Simulation summary

Ti5NbC6 [#12], (010)-oriented surface, 4.6 Å thick by r²SCAN -> density of states N(E) averaged over approximately EF ± 0.2 eV 0.518 states/eV per atom
Ti6N5 [#12], neutral nitrogen self-interstitial (N_i), 33-atom supercell by rev-vdW-DF2 -> density of states N(E) averaged over approximately EF ± 0.4 eV 0.431 states/eV per atom
ScSr2O3Cl [#129], (100)-oriented surface, 4.1 Å thick by HSE06 -> E_vac − E_VBM 6.30 eV
FeCaBa2O6 [#225], (110)-oriented surface, 11.5 Å thick by PBEsol -> total magnetic moment per atom 0.40 μ_B/atom
Ta3MoN4 [P2/m], (110) surface, 5.0 Å film by HISS -> density of states N(E) averaged over approximately EF ± 0.2 eV 0.307 states/eV per atom
TlAgFr2I6 [#225] by r²SCAN -> lattice parameter along the a axis 12.03 angstrom
CrMn2C [Cmcm], (110) surface, 7.6 Å film by r²SCAN (remark: doubtful) -> density of states N(E) averaged over approximately EF ± 0.2 eV 0.559 states/eV per atom, spin polarization P close to the Fermi level 13.16 %, highest spin magnetic moment among all atomic sites 3.872 μ_B
GaAuSe2 [#84], selenium-site iodine (ISe), 1 out of 16 by AM05 (remark: doubtful: it includes the strain energy of another functional's geometry) -> ΔE_sub 1.24 eV
orthorhombic MgGeN2 [Pna21] by PBEsol -> calculated largest energy gap near the Fermi level 2.763 eV, calculated E_LUMO − E_HOMO 2.763 eV [experiment: MgGeN2 (Pna21): band gap = 4.28 eV (film, optical transmittance)]
Cr2Se3 [P-31c], Ni substituting for Cr (site 2 of 3), 1 in 16 by r²SCAN (remark: doubtful: the average over energy may be far from the value at the Fermi level itself, and can even change the other way) -> spin polarization P close to the Fermi level 80.34 %
scandium(III) selenide [#148], scandium-site tin (SnSc) (site 3 of 3), 1 out of 16 by SCAN+rVV10 -> total spin moment ms of the cell 0.999 μ_B, highest spin magnetic moment among all atomic sites 0.199 μ_B
Au8Sb, (110) film, about 13 Å thick by EV93 -> work function φ 4.28 eV
PtTi3O [#140], neutral oxygen-site vacancy (VO), relative to the pure elements, supercell of 40 atoms by HSE06 (remark: doubtful: it includes the strain energy of another functional's geometry) -> energy of formation 5.57 eV
molybdenum mononitride [#63] by r2SCAN+D3(BJ)-ATM -> calculated band-gap energy 0.00 eV [experiment: MoN (P63mc): band gap = 0 eV (a metal, no gap)]
NiPt2Ti3Si3 [#156], (11-20)-oriented surface, 4.1 Å thick by PET-OMat-S (machine-learned potential) -> γ_surf 1.94 J/m²
cadmium metagermanate ilmenite [#148] by PBEsol -> E_f -1.53 eV per atom
Sn4SeTe3 [#13], neutral tin antisite on the selenium site (SnSe), relative to the pure elements, supercell of 32 atoms by r²SCAN (remark: doubtful: the cells may differ in a second way, such as a distortion that only some of them made, so their differences needn't come from the stated change) -> energy of formation 1.28 eV
Fe4ScSi2 [#136], (001)-oriented surface, 3.7 Å thick by PBEsol -> calculated band-gap energy 0.00 eV
WNbGe4 [#12] by LDA -> density of states N(E) averaged over approximately EF ± 0.2 eV 0.292 states/eV per atom
ZrPtNiPd3 [R3m] by SevenNet-l3i5 (machine-learned potential) -> Γ-point frequency of the computational cell's topmost phonon branch 310.9 cm-1
MnNa2GeO4 [#7], neutral sodium-site vacancy (VNa) (site 1 of 2), 32-atom supercell by PBEsol -> calculated largest energy gap near the Fermi level 0.807 eV, calculated E_LUMO − E_HOMO 0.000 eV
Ga4BNP4 [#8] by r2SCAN+D3(BJ)-ATM -> E_f -0.36 eV per atom
Sn2TaSSe5 [#156], neutral sulfur antisite on the selenium site (SSe) (site 5 of 5), relative to the pure elements, supercell of 36 atoms by PET-OMAD-S (machine-learned potential) (remark: doubtful: it includes the strain energy of another functional's geometry) -> energy of formation -0.28 eV
LaNiN [P42/mmc] by PBEsol -> density of states N(E) averaged over approximately EF ± 0.4 eV 0.573 states/eV per atom, shear modulus (VRH average) 48.05 GPa, Hill Young's modulus EH 129.1 GPa, elastic constant C11 258.0 GPa, elastic constant C12 96.82 GPa, elastic constant C13 85.40 GPa
nickel digermanide [#225], neutral germanium-site vacancy (VGe), 24-atom supercell by r²SCAN -> average outward displacement of the defect's nearest neighbors 0.052 angstrom, largest displacement of a host atom 0.098 angstrom
CoAsO4 [#74] by HSE06 -> calculated lowest direct band-gap energy E_dir 4.581 eV
rutile VO2 [P42/mnm], F substituting for O, 1 in 16 by HSE06 (remark: doubtful: it includes the strain energy of another functional's geometry) -> ΔE_sub -2.08 eV
SnCu2SrSb2 [#164], antimony-site phosphorus (PSb), 1 out of 8 by HSE06 -> ΔE_sub 0.00 eV
Cd3ZnS2Se2 [Amm2], (010) surface, 5.3 Å film by PBEsol -> E_vac − E_VBM 4.93 eV
Ti6CSb [#148], antimony-site arsenic (AsSb), 1 out of 4 by SG4 (remark: doubtful: it includes the strain energy of another functional's geometry) -> ΔE_sub -0.22 eV
AgCd [Pm-3m], (110) surface, 9.4 Å film by PET-MAD-S 1.6 (machine-learned potential) -> γ_surf 0.79 J/m²
Ba2SrZn [P4mm] by PBEsol -> lowest optical phonon frequency at Γ (imaginary shown as negative) 36.47 cm-1